Simulation summary

compound  space group  case  theory  result  experimental value
MgZnSiO4  Imma  Cu substituting for Zn, 1 in 4  PBE+D3(BJ)  theoretical maximum bandgap in the neighbourhood of the Fermi energy 1.036 eV; theoretical occupied-unoccupied gap 1.027 eV  -
BaO₄RuSr  I4mm  (100)-oriented surface, 5.8 Å film  GGA-PBEsol  electron work function 3.18 eV  -
CoFe₂Rh  P4/mmm  (110)-oriented surface, 8.2 Å film  GGA-PBEsol  γ_surf 2.41 J/m2  -
MoSi₄Ti  F222  -  optB88-vdW  near-Fermi-level density of states (DOS, window half-width ≈ 0.4 eV) 0.377 states/eV per atom  -
SiSn  P3m1  P substituting for Sn (next to 4 Sn), 1 in 12  GGA-PBE  near-Fermi-level density of states (DOS, window half-width ≈ 0.4 eV) 0.211 states/eV per atom  -
Ir₂NiPtSi₄  Pm  neutral vacant silicon site (site 4 of 4), 32-atom cell  GGA-PBE  mean radial displacement of the defect's first coordination shell (positive outward) -0.004 Å; maximum change in position of a host atom 0.119 Å  -
CdNa₂Pb  F-43m  (110)-oriented surface, 5.3 Å film  GGA-PBEsol  electron work function 2.84 eV  -
AgAlCoPt  F-43m  (110)-oriented surface, 4.3 Å film  GGA-PBEsol  average nearest-neighbour interatomic distance 2.543 Å; extent of the slab's atomic coordinates along the surface normal 3.074 Å; smallest interatomic separation 2.478 Å  -
HfZrZn  -  (110) film, about 9 Å thick, with Cd for the outermost Zn  GGA-PBEsol  average nearest-neighbour interatomic distance 2.818 Å; z_max − z_min of the atomic positions 8.290 Å; separation between a replacement atom and the closest atom in the rest of the thin film 2.891 Å  -
Ge₂SSe  P2₁/m  nanosheet, 1 layer  GGA-PBEsol  VBM depth below vacuum 4.68 eV  Ge2SSe (alloy, Pnma): ionisation energy = 5.6 eV (XPS)
MoW₂  Cmmm  (010)-oriented surface, 9.5 Å film  GGA-PBE  average nearest-neighbour interatomic distance 2.670 Å; extent of the slab's atomic coordinates along the surface normal 7.677 Å; smallest interatomic separation 2.641 Å  -
zinc-blende InP  F-43m  (110) surface, 8.4 Å film  PET-OMAD-S (machine-learned potential)  γ_surf 0.69 J/m2  surface energy = 0.86 J/m² ((110) face, fracture surface energy)